| Formula | Symmetry | Case | Method | Remark | Result | expt. |
|---|---|---|---|---|---|---|
| BaAg5Sn7 | Imm2, no. 44 | 119Sn Mössbauer parameters | DFT-r2SCAN | - | site-averaged isomer shift δ_IS (CaSnO3 or SnO2 reference) 2.62 mm/s | - |
| Hf2Rh5Au | Pbam, no. 55 | - | DFT-r2SCAN | - | plasma frequency 4.49 eV; root mean square (RMS) electron velocity on the Fermi surface 4.20 ×10⁵ m/s; λ × ρ_0 10.9 ×10⁻¹⁶ Ω m²; ω_p,min 4.04 eV; plasma frequency along the direction where it is highest 4.81 eV; resistivity–mean free path product along the best axis 9.38 ×10⁻¹⁶ Ω m² | - |
| BaSe2 (barium diselenide) | I41/amd, no. 141 | - | r2SCAN+rVV10 shifted to the HSE06 gap | - | refractive index perpendicular to the c axis at 589 nm 2.62; index of refraction for c-polarized light (589 nm) 3.22 | - |
| LiIO3 (lithium iodate) | P63, no. 173 | - | DFT-r2SCAN | - | ratio of bulk modulus to shear modulus 1.52; longitudinal sound velocity 3.88 km/s; v_t 2.30 km/s; Debye velocity 2.54 km/s; Θ_D 319 K; minimum lattice thermal conductivity κ_min 0.84 W m-1 K-1 | longitudinal speed of sound 3.864 km/s (hexagonal, 298 K, Hill average of measured adiabatic single-crystal elastic constants), transverse speed of sound 2.24 km/s (hexagonal, 298 K, Hill average of single-crystal elastic constants), Debye temperature 311.2 K (hexagonal, 298 K, from elastic constants, Hill average of measured adiabatic single-crystal elastic constants) |
| Sc5CCl8 | C2/m, no. 12 | - | DFT-r2SCAN | - | real part of the relative permittivity at 633 nm 5.8; ε″(633 nm) 3.7 | - |
| MnRh3Zn3 | R-3m, no. 166 | - | DFT-r2SCAN | - | ρλ along the worst axis 18.5 ×10⁻¹⁶ Ω m²; transport spin polarisation 23 % | - |
| Ga2O3 (gallium(III) oxide) | P63/mmc, no. 194 | - | DFT-r2SCAN | - | cell volume per atom 10.2 Å³/atom | Ga2O3 (C2/m): volume 10.44 Å³/atom (273 K, diffraction) |
| SrAg2CuF6 | P21/c | - | DFT-r2SCAN | - | valence-band hole effective mass at an angle of 17° to the reciprocal axis c* 13 m₀; effective mass of holes in the b direction 16 m₀; hole effective mass at 17° from the a axis 23 m₀ | - |
| K2CeEr2S6 | C2/m | - | r2SCAN+rVV10 shifted to the HSE06 gap | 4f levels left out | calculated E_onset − E_g 0.20 eV; direct absorption edge (α = 10 μm⁻¹) 2.88 eV; direct optical absorption coefficient α at λ = 589 nm 0.00 per μm; photovoltaic efficiency limit of a 0.5 μm film from direct optical transitions 8.2 % | - |
| Mg3NbRh4 | I4/mmm | - | DFT-r2SCAN | - | L* 78; CIELAB a* 0.00; colour coordinate b* 1; CIELAB chroma 1 | - |
| La2MgZnS5 | Cmc21, no. 36 | - | DFT-r2SCAN | - | Zn–S nearest-neighbor distance 2.30 angstrom; Mg–S nearest-neighbor distance 2.52 angstrom; La–S nearest-neighbor distance 2.90 angstrom | - |
| TlPbI3 | Cmcm | - | r2SCAN+rVV10 | - | density-of-states mass of conduction electrons 0.50 m₀; effective density of states in the conduction band at 300 K 8.8e+18 cm⁻³; energy of the next conduction band above the lowest one 0.21 eV; effective mass of holes 0.76 m₀; hole DOS effective mass 1.4 m₀; 300 K effective density of valence-band states N_V 4.3e+19 cm⁻³ | - |
| AgTaWO6 | R3, no. 146 | - | DFT-r2SCAN | - | band gap pressure coefficient -42.5 meV/GPa; calculated volumetric deformation potential of the energy gap 5.95 eV; calculated derivative of the smallest direct gap with respect to ln V 6.37 eV; bulk modulus 140 GPa | - |
| EuScGe | I4/mmm, no. 139 | - | DFT-r2SCAN | - | mean net atomic charge of Eu from Bader analysis 1.19 e; mean net atomic charge of Sc from Bader analysis 1.02 e; mean net atomic charge of Ge from Bader analysis -2.22 e | - |
| Pd6AgAu2 | C2/m | - | DFT-r2SCAN | - | plasma frequency 4.46 eV; root mean square (RMS) electron velocity on the Fermi surface 3.54 ×10⁵ m/s; λ × ρ_0 11.0 ×10⁻¹⁶ Ω m²; ω_p,min 4.00 eV; plasma frequency along the direction where it is highest 4.87 eV; resistivity–mean free path product along the best axis 8.26 ×10⁻¹⁶ Ω m² | - |
| Mn3PaSe6 | R3, no. 146 | - | DFT-r2SCAN | - | selenium 4p band centre (filled states only, Fermi level at zero) -2.79 eV | - |
| LaSnB12 | Fm-3m, no. 225 | - | DFT-r2SCAN | metallic, and in good metals electrons carry most of the heat | ratio of bulk modulus to shear modulus 1.58; longitudinal sound velocity 8.36 km/s; v_t 4.90 km/s; Debye velocity 5.44 km/s; Θ_D 742 K; minimum lattice thermal conductivity κ_min 2.1 W m-1 K-1 | - |
| BaCo2P4 | I4/mmm, no. 139 | - | DFT-r2SCAN | - | bulk elastic modulus 110 GPa | - |
| C8H24InPSi2 | P-1, no. 2 | - | r2SCAN+rVV10 | - | 3p orbital population per P atom (occupied states) 3.9; occupied P 3p band centre relative to the VBM -1.71 eV; 1s orbital population per H atom (occupied states) 0.6; occupied H 1s band centre relative to the VBM -4.64 eV | - |
| YRuIn | P-62m | - | DFT-r2SCAN | - | N(E_F) 0.84 per eV per atom | - |
| Sc5Cu2Te | I4/mcm, no. 140 | - | DFT-r2SCAN | - | real part of the relative permittivity at 633 nm -1.0; ε″(633 nm) 15 | - |
| FrZnF3 | Pm-3m, no. 221 | - | DFT-r2SCAN | - | EFG tensor eigenvalue V_zz for Fr 0.00 ×10²¹ V/m²; EFG tensor eigenvalue V_zz for Zn 0.00 ×10²¹ V/m²; EFG tensor eigenvalue V_zz for F 11.9 ×10²¹ V/m²; EFG asymmetry parameter η at the F site 0.00 | - |
| Cd3Ga2Cl8 | C2/m, no. 12 | - | r2SCAN+rVV10 | - | average Bader volume per Cd atom 15.8 Å3; average Bader volume per Ga atom 25.0 Å3; average Bader volume per Cl atom 30.8 Å3 | - |
| YSc2HfAs4 | P2/m | - | DFT-r2SCAN | - | Sc–As nearest-neighbor distance 2.71 angstrom; Hf–As nearest-neighbor distance 2.75 angstrom; Y–As nearest-neighbor distance 2.82 angstrom | - |
| FrTl4F5 | C2/m, no. 12 | - | r2SCAN shifted to the HSE06 gap | - | refractive index n (λ → ∞) 1.92; ion-clamped dielectric constant 3.70; refractive index n (λ = 589 nm) 1.99; long-wavelength Δn 0.005; Δn at 589 nm 0.006; V_d 19 | - |
| CrRhAl5 | P4/mmm, no. 123 | - | DFT-r2SCAN | - | reflectance at 450 nm 48 %; reflectance at 550 nm 53 %; reflectance at 633 nm 52 %; reflectance at 650 nm 52 % | - |
| SrAgF6 | P-1, no. 2 | - | DFT-r2SCAN | - | average spin moment m_s per Ag site including the moments it induces 1 μB | - |
| HfZrO | P3m1, no. 156 | - | DFT-r2SCAN | - | N(E_F) including spin-orbit coupling 0.24 per eV per atom; cohesive energy per atom with spin-orbit coupling (SOC) 6.70 eV atom⁻¹ | - |
| Ca2Ni3Ge5 | Ibam | - | DFT-r2SCAN | - | average Bader volume per Ca atom 13.0 Å3; average Bader volume per Ni atom 14.9 Å3; average Bader volume per Ge atom 19.2 Å3 | - |
| CH7F5N6O2S | P-1 | - | r2SCAN+rVV10 | - | elastic stiffness C24 -1.5 GPa; elastic stiffness C25 0.5 GPa; elastic stiffness C26 3.0 GPa; elastic stiffness C34 9.2 GPa; elastic stiffness C35 2.4 GPa; elastic stiffness C36 3.0 GPa | - |
| PaWO4 | I-4m2, no. 119 | - | r2SCAN+U | - | energy separation to the next valence band of the same spin 0.27 eV | - |
| InSnCl3 | R-3 | - | r2SCAN+rVV10 shifted to the HSE06 gap | - | refractive index perpendicular to the c axis at 589 nm 2.21; index of refraction for c-polarized light (589 nm) 2.34 | - |